Simulation summary

rhombohedral BiI₃; DFT-PBE; cell length a: 7.837 angstrom; c lattice constant: 23.378 angstrom [experiment: a = 7.5 Å]
NaCl-type SrS; r²SCAN0; total (electronic + ionic) dielectric constant: 9.9 [experiment: static permittivity 9.4]
hexagonal La2O3 (P-3m1); HSEsol; heat of formation: -3.59 eV atom⁻¹ [experiment: formation enthalpy -1790 kJ/mol (298 K)]
CsPbI₂Br (Pnma), r2SCAN+rVV10 optimized structure; HLE17; calculated E_g: 2.55 eV
LuSi (Cmcm); r²SCAN0; cell length a: 4.145 angstrom; cell parameter along the b axis: 10.264 angstrom; c lattice constant: 3.754 angstrom [experiment: a = 4.15, c = 3.75 Å (on the paper's own axes)]
rock-salt YS (Fm-3m); vdW-DF2; longitudinal sound velocity: 5.45 km/s; transverse acoustic velocity: 2.88 km/s; T_D: 320 K [experiment: longitudinal speed of sound 5.79 km/s (from the elastic constants, on a single crystal), transverse speed of sound 3.181 km/s (single crystal, isotropic average of ultrasonic single-crystal elastic constants), Debye temperature 358 K (single crystal, calorimetric, low-temperature specific heat)]
BaEr₂ZnO₅ (Pnma); DFT-PBEsol; heat of formation: -3.01 eV atom⁻¹
CdI2-type TiCl₂ (P3̄m1); B3LYP (remark: it relaxed far from the starting structure); cell length a: 3.790 angstrom; c lattice constant: 10.043 angstrom [experiment: a = 3.561, c = 5.875 Å]
TiS₃ (P2₁/m); revTPSS (remark: it relaxed far from the starting structure); heat of formation: -1.06 eV atom⁻¹
Tl₃PS₄ (Pnma); HSEsol; atomic volume: 26.5 Å³/atom [experiment: volume 26.53 Å³/atom (diffraction)]
chalcopyrite ZnGeAs2 (I-42d); SCAN; atomic volume: 22.4 Å³/atom [experiment: volume 22.40 Å³/atom (diffraction)]
K2CuGa3Se6 (C2/c); r²SCANh; calculated E_g: 2.28 eV